triclinic RhBi2(110) surface, film 9.7 angstroms in thickness | DFT-r2SCAN | calculated bandgap: 0.00 eV; vs experiment: bulk RhBi2 (phase not stated): band gap 0 eV (a metal, no gap)
InAu2Bi (Pmmn, No. 59), cadmium replacing indium, on 1 of 8 sublattice sites | vdW-DF-C09 | DOS near EF (about ±0.4 eV): 0.378 states/eV per atom
La5CS4, (110) slab, ~13 Å thick ({210} of the parent cubic lattice) | DFT-HSE06 | calculated bandgap: 0.00 eV
Ag3PdAu2Sn8 (Pm) | PET-MAD-S 1.6 (machine-learned potential) | formation enthalpy: -0.06 eV per atom
B3 AlP, bromine replacing phosphorus, 6.25% Br doping | r²SCAN+D3(BJ) (remark: doubtful) | total spin magnetic moment of the cell: 0.146 Bohr magnetons | largest local magnetic moment (spin contribution): 0.007 Bohr magnetons
ScIBr (P2_1/m, No. 11), nanosheet, 4-layer | DFT (LDA) | WF: 3.62 eV
TlHClBr (Cm), (010) surface, 10.0 Å film | optB88-vdW (remark: doubtful: it includes the strain energy of another functional's geometry) | surface energy per unit area: 0.16 J/m2
SrB2F8 (C2/m, No. 12), aluminum replacing boron, on 1 of 8 sublattice sites | DFT-HSE06 | calculated width of the largest electronic gap close to EF: 10.28 eV | calculated HOMO-LUMO energy gap ΔEHL: 10.28 eV
ZrSn4S7Se3 (P3m1, No. 156), neutral selenium antisite on the tin site (site 1 of 4), 45-atom supercell, referenced to the pure elements | DFT (LDA) (remark: doubtful: it includes the strain energy of another functional's geometry) | formation energy E_f: 1.90 eV
UPTe (I4/mmm), (100) surface, 4.0 Å film | DFT-r2SCAN | calculated bandgap: 0.00 eV
CaMg6Cu6 (C2/m), Zn substituting for Cu (site 2 of 2), 1 in 12 | DFT-r2SCAN | DOS near EF (about ±0.4 eV): 0.381 states/eV per atom
NbW7 (R-3m), neutral Nb-on-W antisite (site 2 of 3), 32-atom cell | DFT-HSE06 | DOS near EF (about ±0.4 eV): 0.316 states/eV per atom
Y2Sc3 (I4/mmm, No. 139) | DFT-PBEsol | lattice constant a: 3.363 Å | length of lattice vector c: 23.34 Å | density ρ: 3.935 g/cm^3 | mean nearest-neighbour distance: 3.270 Å | minimum atomic pair distance r_min: 3.209 Å
Mg3CdHf4Pt6 (Pm, No. 6) | DFT-r2SCAN | mean separation ⟨d⟩ between magnesium and its 11 closest neighbors: 2.965 Å | mean separation ⟨d⟩ between cadmium and its 11 closest neighbors: 2.958 Å
LiBaAlF6 (P312, No. 149) | PET-MAD-S 1.6 (machine-learned potential) | bulk modulus B: 57 GPa
ZrPt7Ge2(100) surface (I4/mmm, No. 139), film 6.0 angstroms in thickness | MACE-MPA-0 (machine-learned potential) | surface energy per unit area: 1.68 J/m2
UB2C (R-3m, No. 166), phosphorus replacing carbon, on 1 of 6 sublattice sites | DFT-HSE06 (remark: doubtful: it includes the strain energy of another functional's geometry) | ΔE_sub: 1.48 eV
V2W3N5 (P-6m2, No. 187), titanium replacing vanadium, on 1 of 8 sublattice sites | r²SCAN+D3(BJ) (remark: doubtful: the cells may differ in a second way, such as a distortion that only some of them made, so their differences needn't come from the stated change) | DOS near EF (about ±0.4 eV): 0.335 states/eV per atom
Ti2NbIn (Fm-3m) | DFT-r2SCAN | formation enthalpy: -0.16 eV per atom
Y3RhAgPdGa3 (P-6) | rVV10 (remark: doubtful: it includes the strain energy of another functional's geometry) | formation enthalpy: -0.69 eV per atom
Ti4SbN2S (P-6m2, No. 187) | DFT-r2SCAN | lattice constant a: 3.226 Å | length of lattice vector c: 11.82 Å | density ρ: 5.822 g/cm^3 | mean nearest-neighbour distance: 2.264 Å | minimum atomic pair distance r_min: 2.119 Å
Ba2In2O5 (Pmm2), neutral In vacancy (6-fold site), 36-atom cell | HSE12s (remark: doubtful) | calculated width of the largest electronic gap close to EF: 0.858 eV; vs experiment: Ba2In2O5 (Ima2): optical gap 2.94 eV (at an unstated temperature, by diffuse reflectance spectroscopy, on a polycrystal)
Ti3Co2 (P4/mmm), Ni substituting for Co (13-fold site), 1 in 16 | SevenNet-0 (machine-learned potential) | ΔE_sub: 0.14 eV
Nb2VPd9 (P4/mmm, No. 123), neutral vanadium antisite on the niobium site, 24-atom supercell, referenced to the pure elements | DFT-PBEsol (remark: doubtful) | formation energy E_f: 0.24 eV